Computed values

[GGA-PBEsol] α-cristobalite silicon dioxide (space group P4₁2₁2, No. 92): volume = 15 Å³/atom [expt.: volume = 14.27 Å³/atom (diffraction)]
[HSE06 hybrid DFT] Ga₂TeSe (space group R3m, No. 160), ultrathin sheet, 3-layer-thick film (remark: doubtful): ionization potential = 4.8 eV
[GGA-PBE] TiMoGe₂(010) slab (space group P6̄m2, No. 187), 4.5 Å thick film: density of states within about 0.2 eV of the Fermi level = 1.030 states/eV per atom
[GGA-PBE] rutile-type iridium dioxide(100) slab, 6.8 Å thick film: work function = 6.2 eV
[rev-vdW-DF2] RhGe (rhodium monogermanide) (space group Pnma, No. 62), (001) surface, 13.0 Å thick film: work function = 4.7 eV
[PBEsol+D3] CsRbCl₂ (space group P4/mmm, No. 123): computed band gap = 4.6 eV
[HSE06 hybrid DFT] YbH2 (space group Pnma), (110) surface, 7.4 Å film (remark: 4f levels left out): electron affinity = 1.6 eV
[WC] Nb₂TaMoS₄Se₄, ultrathin sheet: density of states within about 0.4 eV of the Fermi level = 0.580 states/eV per atom
[vdW-DF-C09] NiAs-type PtSb: computed band gap = 0.0 eV [expt.: band gap = 0 eV (B8_1, a metal, no gap)]
[PW91] S (space group Pm-3m): density of states within about 0.4 eV of the Fermi level = 0.443 states/eV per atom
[GGA-PBE] Pt₂Pd₃, (100)-oriented film, ~8 Å thick ({211} of the parent cubic lattice), outermost Pd replaced by Ni: mean distance to the nearest neighbour = 2.607 Å, height between the outermost atoms = 6.563 Å, distance from a replaced site to the nearest atom of the rest of the film = 2.522 Å
[PBE+D3(BJ)] SbVS₄ (space group P2/m, No. 10) (remark: doubtful): volume = 20 Å³/atom
[GGA-PBEsol] MnTe (manganese(II) telluride) (space group Cmc2₁, No. 36): largest spin moment on one atom = 4.008 μB [expt.: MnTe (NiAs type, P63/mmc): ordered moment = 5 μB (for Mn)]
[GGA-PBE] theta-aluminium oxide(001) slab, 5.5 Å thick film: electron affinity = 3.6 eV [expt.: Al2O3 (phase not stated): electron affinity = 1.92 eV]
[GGA-PBEsol] FeCo, (110)-oriented film, around 8 angstroms thick, outermost cobalt swapped out for aluminum: computed band gap = 0.0 eV
[DFT-LDA] Re₂AlB₂(110) slab (space group Cmmm, No. 65), 8.8 Å thick film (remark: doubtful: it includes the strain energy of another functional's geometry): surface energy = 3.2 J/m2
[GGA-PBEsol] CsRbF₂ (space group P4/mmm, No. 123): static dielectric constant = 10
[DFT-LDA] GeH (germanium monohydride) (space group P3̄m1, No. 164), ultrathin sheet, number of layers: 1: electron effective mass = 0.06 m_e
[GLLB-SC] Sn₃Ge₅S₄Se₄ (space group Pm, No. 6), ultrathin sheet, 2-layer-thick film: hole mass (harmonic mean over directions) = 0.522 m_e
[PW91] NiFe, (110)-oriented film, ~9 Å thick ({100} of the parent cubic lattice), outermost Fe replaced by Ru: magnetic moment = 1.4 μB/atom
[r2SCAN meta-GGA] MgCd₂Zn₂S₅ (space group R3m, No. 160), tellurium substituting for sulfur (TeS) (site 2 of 5), 1/20 substitution: substitution energy = 1.7 eV
[GGA-PBEsol] Sc4AlInN6 (space group C2/m), neutral F interstitial, 48-atom cell: computed gap between filled and empty levels = 0.160 eV
[MACE-MPA-0 (machine-learned potential)] Li₂CN₂ (lithium carbodiimide) (space group I4/mmm, No. 139): formation energy = -0.8 eV/atom
[MACE-MPA-0 (machine-learned potential)] Zr2Si (space group I4/mcm), (100) surface, 9.8 Å film: surface energy = 2.2 J/m2